{"compound": "rock-salt MgSe", "space_group": "Fm-3m", "method": "PBE+D3", "calculated direct gap E_g,dir [eV]": 2.271, "measured": "MgSe (zinc blende, F-43m): band gap 4.05 eV (300 K)"}
{"compound": "SrTeO3", "space_group": "P21/m", "method": "r²SCANh", "calculated bandgap energy [eV]": 2.56}
{"compound": "double perovskite K2AgSbCl6", "system": "at 1 GPa", "method": "PBE", "calculated bandgap energy [eV]": 1.11}
{"compound": "KTiSSe", "space_group": "Pmm2, No. 25", "method": "PET-OMat-S (machine-learned potential)", "volume [Å3/atom]": 31.1}
{"compound": "zincblende gallium nitride", "space_group": "F-43m, No. 216", "method": "TASK", "hole conductivity effective mass (directional harmonic mean) [m₀]": 0.403, "measured": "GaN (wurtzite, P63mc): hole mass 0.8 m_e (approximate)"}
{"compound": "Ge2Si3C3Sn2", "space_group": "R3m", "system": "+1% biaxial strain in the (0001) plane", "method": "LDA", "calculated bandgap energy [eV]": 0.00}
{"compound": "ReWS3Se", "space_group": "P3m1, No. 156", "method": "PBE+D3(BJ)", "density [g/cm3]": 8.540, "mean NN distance [angstrom]": 2.421, "unit-cell edge length a [angstrom]": 3.137, "length of lattice vector c [angstrom]": 12.44, "⟨d_NN⟩ (Re site, 6-fold coordination) [angstrom]": 2.475}
{"compound": "B1 aluminum nitride", "system": "+3.6% shear strain between [001] and [110]", "method": "PBEsol", "remark": "doubtful: differences from other cells or methods may come from unequal k-meshes, smearings or other settings", "total (electronic + ionic) dielectric constant": 18.2, "measured": "unstrained AlN (P63mc): static permittivity 9"}
{"compound": "AuAg7InGa", "space_group": "Pm, No. 6", "method": "MACE-MPA-0 (machine-learned potential)", "Hill-averaged shear modulus G_H [GPa]": 15.90, "Young's modulus (Voigt–Reuss–Hill average) [GPa]": 44.48, "Poisson's ratio from the Hill-averaged bulk and shear moduli": 0.399, "isotropic aggregate V_P [km/s]": 3.049, "S-wave velocity of the polycrystalline material [km/s]": 1.252, "θ_D from elastic constants [K]": 159.2}
{"compound": "Sc2SeTe2", "system": "sheet, +3% uniaxial strain in its plane, at right angles to a shortest lattice vector", "method": "HSE06", "VBM depth below vacuum [eV]": 5.77}
{"compound": "Ga5AlP2As4", "space_group": "R3", "method": "GFN1-xTB (tight binding)", "remark": "without LO-TO splitting", "maximum zone-center phonon frequency (no LO-TO splitting) [cm-1]": 362}
{"compound": "LiCrSSe", "space_group": "Cm, No. 8", "method": "PBEsol", "⟨d_NN⟩ (Cr site, 6-fold coordination) [angstrom]": 2.446}
{"compound": "NiAs-type SnCu", "space_group": "P63/mmc", "system": "+0.5% uniaxial strain along [0001]", "method": "r2SCAN", "volume [Å3/atom]": 18.7, "measured": "unstrained SnCu (P63/mmc): volume 19.33 Å³/atom (diffraction)"}
{"compound": "ordered Sc0.5In0.5N", "space_group": "C2/m, No. 12", "system": "-1.5% biaxial strain in the (001) plane", "method": "PET-MAD-S 1.6 (machine-learned potential)", "remark": "without LO-TO splitting", "maximum zone-center phonon frequency (no LO-TO splitting) [cm-1]": 627}
{"compound": "ordered In0.5Al0.5Sb", "space_group": "R3m, No. 160", "system": "on the lattice of InGaSb2", "method": "PBE", "bulk modulus B_0 [GPa]": 42}
{"compound": "LaYAl2O6", "space_group": "R32, No. 155", "system": "-3% biaxial strain in the (10-10) plane, other dimensions held", "method": "PBEsol", "remark": "doubtful: the cells may differ in a second way, such as a distortion that only some of them made, so their differences needn't come from the stated change", "electron band mass [m₀]": 0.88}
{"compound": "Al4AsPN2", "space_group": "P-42m, No. 111", "method": "PBEsol", "bulk modulus B_0 [GPa]": 119}
{"compound": "La2CrFeO6", "space_group": "P4/mmm, No. 123", "method": "SevenNet-l3i5 (machine-learned potential)", "remark": "not the ground state", "volume [Å3/atom]": 12.2}
{"compound": "FeNiSi2", "space_group": "P2_1, No. 4", "system": "-1.5% biaxial strain in the (001) plane", "method": "LDA", "volume [Å3/atom]": 10.3}
{"compound": "ordered Sn0.125Ge0.125Si0.75", "space_group": "R3m, No. 160", "system": "+3.6% biaxial strain in the (0001) plane", "method": "GFN1-xTB (tight binding)", "volume [Å3/atom]": 24.3}
{"compound": "CeHfN2", "space_group": "P4/mmm, No. 123", "method": "PET-OMat-S (machine-learned potential)", "single-crystal elastic constant C44 [GPa]": 102.3, "Poisson's ratio from the Hill-averaged bulk and shear moduli": 0.278, "isotropic aggregate V_P [km/s]": 5.637, "S-wave velocity of the polycrystalline material [km/s]": 3.127, "θ_D from elastic constants [K]": 432.4}
{"compound": "Ba3ZrNb2O9", "space_group": "Cmmm", "method": "PBEsol", "electronic density of states near the Fermi level (within about 0.4 eV) [states/eV per atom]": 0.196}
{"compound": "quartz-type germania", "method": "LAK", "electron band mass [m₀]": 0.39}
{"compound": "GeFe2O4", "space_group": "Fd-3m", "system": "at 12 GPa", "method": "revPBE", "electronic density of states near the Fermi level (within about 0.4 eV) [states/eV per atom]": 0.448, "spin polarization P close to the Fermi level [%]": -99.45, "largest local magnetic moment (spin contribution) [μ_B]": 3.569, "measured": "GeFe2O4 (Fd-3m): ordered moment 3 μB (for Fe, give or take 0.1, in a non-coplanar order with six propagation vectors, by neutron diffraction, on a single crystal)"}